DFT results

| Formula | Space group | Functional | Result | measured |
|---|---|---|---|---|
| SnCrMo3V5 | Cm, #8 | PBE | magnetization M 0.00 μB per atom | - |
| ScIrGe2 | Pnma | r²SCAN | magnetization M 0.00 μB per atom | - |
| Na2ZnCl4 | Pnma | r²SCAN | cell volume per atom 25.0 Å³ per atom | - |
| vanadium(IV) oxide(M1) | - | r2SCAN+U | cell volume per atom 9.9 Å³ per atom | volume = 9.84 Å³/atom (diffraction) |
| TiCo2Si2 | I4/mmm | r²SCAN | mass density 5.87 g/cm^3; decomposition energy ΔEd (compound minus competing phases) 106 meV/atom; cohesive energy 5.24 eV atom⁻¹; DOS(EF) 0.49 per eV per atom | - |
| lanthanum(III) iodide | P6_3/m, #176 | r2SCAN+rVV10 | heat of formation -1.76 eV atom⁻¹ | LaI3 (Cmcm): formation enthalpy = -656.9 kJ/mol (298 K) |
| CuTi2Sb3 | P-4m2, #115 | PBE | heat of formation -0.30 eV atom⁻¹ | - |
| IrGe4 | P3_121, #152 | r²SCAN | cell volume per atom 17.5 Å³ per atom | - |